Calculated properties

Formula, Symmetry, System, measured, Theory, Remark, Result
Sr2ZrTiO6, I4/m, "(100) surface, 8.4 Å film", -, DFT (PBEsol), -, surface energy σ 1.15 J/m^2
Ru2CoNi3Al6, Cmmm, -, -, DFT (PBE), -, unit-cell edge length a 4.166 Å; unit cell dimension b 12.49 Å; c-axis lattice parameter 5.777 Å
In3Al2P4As(11-20) slab, R3m, slab thickness = 6.1 Å, -, DFT (LDA), -, CBM depth below vacuum 5.03 eV
NiAg3, -, "(111) surface slab, ~9 Å thick, outermost Ag replaced by Pt", -, DFT (r2SCAN), doubtful, work function Φ 5.28 eV
B2 WMo, Pm-3m, "(110) surface, 11.1 Å film", -, DFT (PBEsol), -, surface energy σ 3.36 J/m^2
GeSi3O8, Cmmm, "O-site P (site 1 of 3), 1 out of 16", -, hybrid DFT (HSE06), -, calculated largest energy gap near the Fermi level 2.378 eV; calculated electronic gap between occupied and empty levels 2.378 eV; total spin magnetic moment of the cell 1 Bohr magnetons; largest atomic spin magnetic moment 0.431 Bohr magnetons
AuInTe2(11-20) slab, P3m1, slab thickness = 4.6 Å, -, DFT (LDA), -, valence band maximum below the vacuum level 5.41 eV
Sn3Ge3Si2, P3m1, "neutral Si interstitial, 32-atom cell, from the pure elements", -, DFT (r2SCAN), doubtful: it includes the strain energy of another functional's geometry, formation energy 2.80 eV
Hf4Ni7Ge6, Im-3m, -, -, DFT (r2SCAN), doubtful: it includes the strain energy of another functional's geometry, ΔH_f -0.58 eV atom⁻¹
Be5CdO6, Cm, -, -, DFT (LDA), -, calculated largest energy gap near the Fermi level 2.472 eV; calculated electronic gap between occupied and empty levels 2.472 eV
Hg2Zn3S5, Cm, "neutral S vacancy defect (site 3 of 5), 30-atom simulation cell", -, DFT (r2SCAN), -, average outward movement of the atoms coordinating the defect site -0.181 Å; maximum atomic displacement in the host lattice 0.710 Å
Al5PAs4, I-4, "(100) surface, 13.4 Å film", -, DFT (LDA), -, valence band maximum below the vacuum level 4.85 eV
Nb3WSi8(010) slab, Immm, slab thickness = 4.1 Å, -, MACE-MPA-0 (machine-learned potential), -, surface energy σ 1.92 J/m^2
CaH4CdO4, P2/m, "2D sheet, 2L", -, HSE06@PBE, -, calculated minimum direct energy gap 4.432 eV
MgSnO2, P21/m, -, -, DFT (PBEsol), -, unit-cell edge length a 4.979 Å; unit cell dimension b 3.516 Å; c-axis lattice parameter 7.459 Å; mass per unit volume 4.571 g/cc; mean nearest-neighbour distance 2.035 Å; conventional unit cell angle β 103.1 degrees
cubic BaSi2, -, -, "BaSi2 (Pnma): longitudinal speed of sound 4.1 km/s (measured sound velocity), Debye temperature 260 K", DFT (PBE), -, longitudinal wave velocity of the polycrystalline aggregate 4.820 km/s; polycrystalline transverse sound velocity 2.827 km/s; Debye temperature Θ_D from the average sound velocity 316.5 K
GeSi2O6, C2, -, -, DFT (PBEsol), -, unit-cell edge length a 8.666 Å; unit cell dimension b 4.931 Å; c-axis lattice parameter 5.511 Å; conventional unit cell angle β 90.65 degrees
TaW3S8, Cm, "sheet, 2 layers", -, DFT (LDA), -, average DOS within approximately ±0.2 eV of the Fermi level 0.290 states/eV per atom
TiSiN2O(010) slab, Cc, slab thickness = 5.8 Å, -, hybrid DFT (HSE06), -, calculated VBM–CBM gap 3.14 eV
2H-SnS2, P-3m1, "sheet, 2 layers", SnS2 (P-3m1): band gap 2.27 eV (monolayer), HSE06@PBE, -, calculated VBM–CBM gap 2.31 eV
ScInN2, R-3m, -, -, r2SCAN+D3(BJ), -, mean atomic volume 11.9 A^3/atom
CaMgS2, R-3m, -, -, PET-MAD-S 1.6 (machine-learned potential), -, ΔH_f -2.08 eV atom⁻¹
Ba5Al5Pb, P-6m2, "Al-site In (3-fold site), 1 out of 15", -, DFT (PBEsol), -, average DOS within approximately ±0.4 eV of the Fermi level 0.508 states/eV per atom
SnGeSeTe(11-20) slab, R3m, slab thickness = 6.3 Å, -, MS2, -, CBM depth below vacuum 4.27 eV
In3P2As, P-3m1, "Se substituting for P, 1 in 8", -, DFT (PBEsol), -, ΔE_sub -1.03 eV
ferroelectric NaNO2(100) slab, -, slab thickness = 5.3 Å, "bulk NaNO2 (Imm2): optical gap 3.22 eV (77 K, optical absorption onset)", HSE06@PBE, -, calculated minimum direct energy gap 4.411 eV
CuPN2, I-42d, "(110) surface, 7.7 Å film", -, DFT (LDA), -, calculated minimum direct energy gap 1.706 eV
CdGeN2, -, "(11-20) film, about 8 Å thick (on the ordered crystal's own axes), with Hg for the outermost Cd", -, DFT (PBE), -, CBM depth below vacuum 5.03 eV
Ta2WMo2(010) slab, Fmmm, slab thickness = 9.1 Å, -, EAM (force field), -, surface energy σ 2.18 J/m^2
Al2AsP, P-4m2, "neutral As vacancy defect, 32-atom simulation cell", -, DFT (PBE), -, total spin magnetic moment of the cell 0.926 Bohr magnetons; largest atomic spin magnetic moment 0.040 Bohr magnetons
GaAlPAs, R3m, "Ga-site Si, 1 out of 7", -, DFT (PBEsol), doubtful, total spin magnetic moment of the cell 0.321 Bohr magnetons; largest atomic spin magnetic moment 0.009 Bohr magnetons
CdI2-type HfS2, -, "2D sheet, 1 ML", -, DFT (LDA), -, directionally averaged hole effective mass (harmonic mean) 0.235 m₀